{"formula": "PtZn₃", "sg": "P4/mmm", "xc": "PET-OMAD-S (machine-learned potential)", "remark": "doubtful: it relaxed to a cell whose proportions differ from the given one's by over 8%", "volume [Å³ per atom]": 14.1}
{"formula": "ZrMoS4", "sg": "Pm", "xc": "SCAN+rVV10", "E_form [eV atom⁻¹]": -1.19}
{"formula": "GaB₄As₄Sb", "sg": "I-4", "xc": "DFT (r2SCAN)", "hole effective mass (harmonic mean over directions) [m0]": 0.251, "max. Γ phonon freq. (computed cell) [cm^-1]": 643.1}
{"formula": "B2 CoAl", "case": "shear strain of +1.5% between the [001] and [110] directions", "xc": "hybrid DFT (HSE06)", "lowest zone-center optical phonon frequency (negative if imaginary) [cm^-1]": 330.3}
{"formula": "La₂TaNb₃Ru₆", "sg": "I4mm", "xc": "PET-OMat-S (machine-learned potential)", "B_0 [GPa]": 144}
{"formula": "Zn₄S₂SeTe", "sg": "I-4", "xc": "DFT (LDA)", "remark": "without LO-TO splitting", "highest phonon wavenumber at q = 0 (without LO–TO splitting) [cm^-1]": 321}
{"formula": "HfFe₄Pd", "sg": "F-43m", "xc": "hybrid DFT (HSE06)", "B_0 [GPa]": 145}
{"formula": "TiAl2", "sg": "P6222", "xc": "PET-MAD-S 1.6 (machine-learned potential)", "volume [Å³ per atom]": 16.5, "measured": "TiAl2 (Cmmm): volume = 16.09 Å³/atom (diffraction)"}
{"formula": "Ti₄MoWAl₆", "sg": "C2/m", "case": "+1.6% strain along [010], no Poisson relaxation", "xc": "DFT (PBEsol)", "lowest zone-center optical phonon frequency (negative if imaginary) [cm^-1]": 116.9}
{"formula": "Ca₂AlTaO₆", "sg": "R-3", "xc": "DD-r²SCANH", "calculated lowest direct bandgap [eV]": 7.012}
{"formula": "SrCaNI", "sg": "P-3m1", "xc": "PET-MAD-S 1.6 (machine-learned potential)", "isotropic shear modulus μ (Hill approximation) [GPa]": 31.23, "E_Hill [GPa]": 77.13, "single-crystal elastic constant C11 [GPa]": 96.45, "single-crystal elastic constant C12 [GPa]": 32.71, "single-crystal elastic constant C13 [GPa]": 21.44, "single-crystal elastic constant C33 [GPa]": 93.22}
{"formula": "FeIn3", "sg": "P42/mnm", "xc": "PET-OMat-S (machine-learned potential)", "B_0 [GPa]": 76}